First-principles data

Within MACE-MPA-0 (machine-learned potential), a (11-20)-oriented surface of Ir2CoAl (No. 156) (8.1 Å thick film) is found to have a surface energy per unit area of 2.16 J/m².
A nickel atom occupying a cobalt lattice site (Ni_Co) in ThCr2Si2-type LaCo2Si2 (on 1 of 10 sublattice sites) was studied in r²SCAN, where its lattice parameter along the a axis equals 4.046 angstrom, its c equals 9.909 angstrom, its doped-site bond distance d_avg, averaged over the 4 nearest neighbours equals 2.315 angstrom and its relative change in volume per atom equals 1.378 %.
A neutral vacancy on the aluminum sublattice (V_Al) (next to 1 As and 3 P) in GaAl3P2As2 (No. 156) (vs. pure elements, 32 atoms/cell) was studied in LDA (remark: doubtful: it includes the strain energy of another functional's geometry), where its E_f equals 4.74 eV.
Within SevenNet-0 (machine-learned potential), a zinc atom occupying a copper lattice site (Zn_Cu) in MgPd2Cu (No. 12) (on 1 of 8 sublattice sites) is found to have an energy of substitution of -0.85 eV.
Within PBEsol+DMFT, CrFe3Sb4 (P-3m1) is found to have a largest long-lived d-shell local moment in the paramagnetic state of 2.997 μB and a largest instantaneous d-shell moment m_inst of 3.334 μB.
A (11-20)-oriented surface of BaIrPdO6 (No. 149) (7.8 Å thick film) was studied in HSE06 (remark: doubtful: the run may have ended in a false, metastable or unconverged electronic or spin state), where its calculated E_gap equals 0.81 eV.
Within SevenNet-0 (machine-learned potential), MgO (No. 8) is found to have a volume per atom of 12.3 Å3/atom. In the lab, MgO (Fm-3m) shows a volume of 9.35 Å³/atom (300 K, diffraction).
Within LDA, Y25Sb5Se19Cl (No. 5) is found to have a density of electronic states g(E) within roughly 0.4 eV on either side of the Fermi level of 0.497 states/eV per atom.
Within HISS, a (100) film of KCuO2 (about 9 Å thick) is found to have an electron affinity of 2.45 eV.
Within r²SCAN, a (0 1 0)-oriented surface of Mn2Al3Si2 (No. 8) (4.5 Å thick film) (remark: doubtful: the cell isn't fully relaxed) is found to have a net magnetization of 0.72 μB per atom.
A neutral Zr vacancy (12-fold site) in Zr4N (Pm-3m) (40-atom cell) was studied in PBEsol, where its density of electronic states g(E) within roughly 0.4 eV on either side of the Fermi level equals 0.840 states/eV per atom.
A freestanding sheet of Bi2Se2Te was studied in r²SCAN (remark: doubtful), where its electron affinity equals 4.48 eV.
A (10-11)-oriented surface of Hf3N2 (No. 167) (6.8 Å thick film) was studied in MS-PBEl (remark: doubtful: it includes the strain energy of another functional's geometry), where its surface energy per unit area equals 2.30 J/m².
An arsenic atom occupying a tellurium lattice site (As_Te) (site 1 of 3) in Hg6SeTe5 (No. 3) (on 1 of 10 sublattice sites) was studied in r²SCAN, where its energy of substitution equals 1.12 eV.
Within HISS, a freestanding sheet of UO2F2 (No. 166) (N = 3 layers) is found to have an electron affinity of 4.77 eV.
V2Pd5Au (I4/mmm) was studied in HSE06 (remark: not the ground state; doubtful: it includes the strain energy of another functional's geometry), where its E_mix (ref. VPd3 and VAu3, both Pm-3m) equals -52.12 meV atom⁻¹.
A (1 1 0)-oriented surface of Pt3Ag7 (No. 25) (9.2 Å thick film) was studied in PET-OMAD-S (machine-learned potential), where its surface energy per unit area equals 1.15 J/m².
A neutral vacancy on the arsenic sublattice (V_As) in BaMnFeAs2 (No. 119) (25-atom supercell) was studied in PBEsol (remark: doubtful), where its density of electronic states g(E) within roughly 0.4 eV on either side of the Fermi level equals 0.755 states/eV per atom, its spin polarisation near the Fermi level equals 2.28 %, its net magnetic moment of the simulation cell (spin only) equals 9.481 μB and its largest atomic spin magnetic moment equals 3.064 μB.
Within LDA, a (0 1 0)-oriented surface of Be2ZnSe3 (No. 9) (5.6 Å thick film) (remark: doubtful: it includes the strain energy of another functional's geometry) is found to have a surface energy per unit area of 0.80 J/m².
A (10-10)-oriented surface of Ti5Si (No. 155) (7.2 Å thick film) was studied in LDA (remark: doubtful: it includes the strain energy of another functional's geometry), where its surface energy per unit area equals 2.33 J/m².
Within r2SCAN+D4, the (101) surface of Al2TeSe4 (I4/m) (9.7 Å film) (remark: doubtful: it includes the strain energy of another functional's geometry) is found to have a surface energy per unit area of 0.40 J/m².
KNaO (No. 65) was studied in r2SCAN+D3(BJ) (remark: doubtful: it includes the strain energy of another functional's geometry), where its E_mix (ref. K2O and Na2O, both P42/mnm) equals 15.98 meV atom⁻¹.
Within HSE06, a (10-10)-oriented surface of ZrRhGa (No. 189) (12.5 Å thick film) is found to have a calculated E_gap of 0.00 eV.
Within r²SCAN, a (0 0 1)-oriented surface of Hf2Ta3 (No. 12) (8.7 Å thick film) is found to have a work function Φ of 3.39 eV.